| formula | symmetry | functional | V/N [A^3/atom] | experiment |
|---|---|---|---|---|
| La5PSe4 | No. 139 | r²SCAN+rVV10 | 28.0 | - |
| FrRbS2 | Imm2 | r²SCAN+rVV10 | 40.5 | - |
| K4BaH6 | No. 63 | DFT (r2SCAN) | 22.1 | - |
| Sc4ZrRu5 | No. 123 | DFT (r2SCAN) | 16.5 | - |
| Ba4TeSeS2 | No. 10 | r²SCAN+rVV10 | 36.0 | - |
| ordered Hf3In0.75Al0.25 | No. 123 | DFT (r2SCAN) | 21.1 | - |
| SrRhAlSi2 | I-4m2 | DFT (r2SCAN) | 18.1 | - |
| TiAuZn | No. 194 | DFT (r2SCAN) | 15.8 | - |
| BaPuV2O8 | No. 12 | DFT (r2SCAN) | 17.1 | - |
| SrFe2Al10 | No. 63 | DFT (r2SCAN) | 16.1 | - |
| La3GaSe2 | No. 71 | r²SCAN+rVV10 | 29.2 | - |
| C6H12N4OS | No. 2 | r²SCAN+rVV10 | 8.8 | volume = 9.28 Å³/atom (100 K, diffraction) |
| BiGaRuO6 | No. 102 | DFT (r2SCAN) | 11.5 | - |
| Ti2MoAl2 | No. 12 | DFT (r2SCAN) | 15.9 | - |
| RbRaBi | No. 194 | r²SCAN+rVV10 | 44.1 | - |
| Sc4MgIn3 | No. 51 | DFT (r2SCAN) | 22.4 | - |